Simulation summary

Mg4Zr4CuPd7 (Cm) / SevenNet-0 (machine-learned potential) / energy of formation -0.6 eV per atom
HfMoWN<sub>3</sub> (Imm2), P = 2.5 GPa / HSEsol / calculated band gap 0.0 eV
Ga<sub>5</sub>BP<sub>4</sub>Sb<sub>2</sub> (P3m1) / PET-OMAD-S (machine-learned potential) (remark: without LO-TO splitting) / top optical phonon 559 cm⁻¹
Zn<sub>6</sub>S<sub>2</sub>Te<sub>3</sub>Se (P1), P = 1 GPa / GLLB-SC / mean electron mass 0.13 electron masses
SrAl<sub>2</sub>O<sub>4</sub> (Ama2) / SevenNet-l3i5+D3(BJ) (machine-learned potential) / volume 14 Å³ per atom [experiment: SrAl2O4 (P21): volume 13.71 Å³/atom (diffraction)]
Pb2CdSnTe4 (P4mm), P4mm order with 29% unlike pairs / MS-B86bl (remark: doubtful) / density of states within about 0.4 eV of the Fermi level 0.190 states/eV per atom
Sc3Si (Pm-3m) / mBEEF / volume 20 Å³ per atom
LaMnSbO<sub>6</sub> (P312), -1% (0001) biaxial strain / PBEsol / largest spin moment on one atom 2.684 μB / magnetocrystalline anisotropy (positive for an easy axis) -0.002 meV/atom / magnetocrystalline anisotropy per volume (positive for an easy axis) -0.019 MJ/m³ / orbital moment of the most magnetic element -0.022 μB / energy relative to the unstrained cell 2.397 meV/atom / mean in-plane stress, positive in tension -2.867 GPa